First-principles data

| Crystal | Symmetry | lab value | Functional | Volume per atom [A^3/atom] |
|---|---|---|---|---|
| Au6Pd5Mg | Cmmm | - | r²SCAN | 16.2 |
| Ag2CeSi2 | I4/mmm | volume 19.19 Å³/atom (diffraction) | r²SCAN | 19.3 |
| CeCaO2Te | I4mm | - | r²SCAN | 19.9 |
| K2PoCl6 | P21/c | - | r2SCAN+rVV10 | 29.4 |
| VHf5Sb2 | I4/mcm | - | r²SCAN | 21.0 |
| CuCo2Zr2 | Immm | - | r²SCAN | 15.4 |
| C10H22N4O10 | C2 | volume 8.73 Å³/atom (130 K, diffraction) | r2SCAN+rVV10 | 8.5 |
| AlMo2Sc | F-43m | - | r²SCAN | 16.5 |